{"compound": "BaPt5", "space_group": "P6/mmm", "method": "HSE12s", "atomic volume [A^3/atom]": 19.1}
{"compound": "TiNb2Sb", "space_group": "P42/mmc", "method": "BEEF-vdW", "atomic volume [A^3/atom]": 18.3}
{"compound": "Cu2TlAlSeS3", "space_group": "P1", "method": "r2SCAN meta-GGA", "atomic volume [A^3/atom]": 21.0}
{"compound": "LiBa4CuC2O10", "space_group": "I-42m", "system": "+0.75% uniaxial strain along [100]", "method": "r2SCAN meta-GGA", "atomic volume [A^3/atom]": 14.1}
{"compound": "BaYSe2F", "space_group": "P4/mmm", "system": "-3% biaxial strain in the (001) plane", "method": "r2SCAN meta-GGA", "atomic volume [A^3/atom]": 25.8}
{"compound": "B2 RhAl", "space_group": "Pm-3m", "system": "-1% biaxial strain in the (110) plane", "method": "r2SCAN meta-GGA", "atomic volume [A^3/atom]": 13.0}
{"compound": "magnesium boronitride (Mg3BN3)", "space_group": "P4/mmm", "system": "+3% biaxial strain in the (001) plane", "method": "r2SCAN meta-GGA", "atomic volume [A^3/atom]": 11.2, "measured": "unstrained Mg3BN3 (P63/mmc): volume 12.46 Å³/atom (diffraction)"}
{"compound": "RbInAsH", "space_group": "P3m1", "method": "WC", "atomic volume [A^3/atom]": 25.6}
{"compound": "TiNb2Pt", "space_group": "Ama2", "method": "r2SCAN meta-GGA", "atomic volume [A^3/atom]": 16.8}
{"compound": "SeTe2", "space_group": "P1", "system": "+1% biaxial strain in the (001) plane", "method": "rVV10", "atomic volume [A^3/atom]": 33.0}
{"compound": "MgLaPt2Al2", "space_group": "P-3m1", "method": "r2SCAN meta-GGA", "atomic volume [A^3/atom]": 19.8}
{"compound": "Sr4SSe3", "space_group": "Pmmm", "method": "PET-MAD-S 1.6 (machine-learned potential)", "atomic volume [A^3/atom]": 30.0}
{"compound": "SnCl3Br", "space_group": "Pmn21", "method": "r²SCAN+D3(BJ)", "atomic volume [A^3/atom]": 32.9}
{"compound": "wurtzite-derived magnesium germanium nitride", "method": "GGA-PBEsol", "atomic volume [A^3/atom]": 11.8}
{"compound": "LiZn2AlSe4", "space_group": "I-42m", "method": "MACE-MPA-0 (machine-learned potential)", "atomic volume [A^3/atom]": 23.5}
{"compound": "Nb2CoIr", "space_group": "P4/mmm", "method": "rVV10", "atomic volume [A^3/atom]": 15.7}
{"compound": "ZnCd4SSe4", "space_group": "Imm2", "method": "r2SCAN meta-GGA", "atomic volume [A^3/atom]": 26.8}
{"compound": "ScTiCu4In2", "space_group": "P4/mmm", "method": "r2SCAN meta-GGA", "atomic volume [A^3/atom]": 15.5}
{"compound": "tetragonal SrCuO2", "method": "MACE-MPA-0 (machine-learned potential)", "atomic volume [A^3/atom]": 13.6}
{"compound": "LaPdIrGe2", "space_group": "I-4m2", "method": "SevenNet-0 (machine-learned potential)", "atomic volume [A^3/atom]": 19.5}
{"compound": "germanium carbide (GeC)", "space_group": "R3m", "method": "r²SCAN+rVV10", "atomic volume [A^3/atom]": 11.8}
{"compound": "ordered AuGaTe1.5Se0.5", "space_group": "C2", "method": "PET-OMat-S (machine-learned potential)", "atomic volume [A^3/atom]": 29.8}
{"compound": "wurtzite CdS", "space_group": "P63mc", "system": "+1% uniaxial strain along [11-20]", "method": "GGA-PBEsol", "atomic volume [A^3/atom]": 24.9, "measured": "unstrained CdS (P63mc): volume 25.12 Å³/atom (diffraction)"}
{"compound": "ordered W0.5Mo0.5O3", "space_group": "R3m", "system": "at 4 GPa", "method": "revPBE0", "atomic volume [A^3/atom]": 13.8}